DFT results

formula & space group & case & functional & volume [Å³ per atom] & experimental value \\
\hline
Hg$_{3}$S$_{2}$Te & No. 156 & - & DFT-LDA & 27.4 & - \\
TiNb$_{2}$Si$_{6}$ & No. 21 & - & DFT (PBE) & 14.6 & - \\
WMo$_{2}$VSe$_{8}$ & No. 187 & ε$_{biax}$ = +0.5% in the (0001) plane & PBE+D3(BJ) & 19.8 & - \\
1T-TaS$_{2}$ & No. 164 & P = 8 GPa & PBE+D3(BJ) & 16.5 & TaS2 (Fmm2) at ambient pressure: volume 35.06 Å³/atom (diffraction) \\
3C-GaP & - & - & GFN1-xTB (tight binding) & 22.5 & volume 20.24 Å³/atom (diffraction) \\
BaSrTi$_{2}$O$_{6}$ & No. 123 & - & AM05 & 12.3 & - \\
Ga$_{3}$Al$_{3}$As$_{2}$Sb$_{4}$ & No. 8 & ε$_{biax}$ = -0.8% in the (100) plane & PET-OMat-S (machine-learned potential) & 27.5 & - \\
β-CsCl & - & - & DFT (PBE) & 44.2 & volume 43.24 Å³/atom (diffraction) \\
RuRhCo$_{6}$ & No. 25 & - & PET-OMat-S (machine-learned potential) & 11.8 & - \\
Ti$_{4}$MoN$_{5}$ & No. 166 & ε$_{biax}$ = +1% in the (0001) plane & PET-OMat-S (machine-learned potential) & 9.8 & - \\
Ca$_{5}$OSe$_{4}$ & No. 139 & P = 8 GPa & DFT (PBEsol) & 20.7 & - \\
Si$_{8}$Ge$_{3}$C$_{3}$Sn$_{2}$ & No. 156 & -1% strain applied along the [0001] axis & DFT (PBE) & 18.7 & - \\
InGaNAs & No. 156 & ε$_{biax}$ = +2% in the (0001) plane & PET-MAD-S 1.6+D3(BJ) (machine-learned potential) & 19.1 & - \\
Cd$_{5}$HgSe$_{3}$Te$_{3}$ & No. 8 & -0.5% strain applied along the [100] axis & DFT (r2SCAN) & 32.1 & - \\
K2NiF4-type Ba$_{2}$ZrO$_{4}$ & - & -1.5% strain applied along the [110] axis & DFT (PBE) & 17.2 & unstrained Ba2ZrO4 (I4/mmm): volume 17.16 Å³/atom (diffraction) \\
Hg$_{6}$Si$_{2}$O$_{7}$ & No. 12 & ε$_{biax}$ = -2% in the (010) plane & DFT (PBEsol) & 16.8 & unstrained Hg6Si2O7 (C2/m): volume 16.74 Å³/atom (diffraction) \\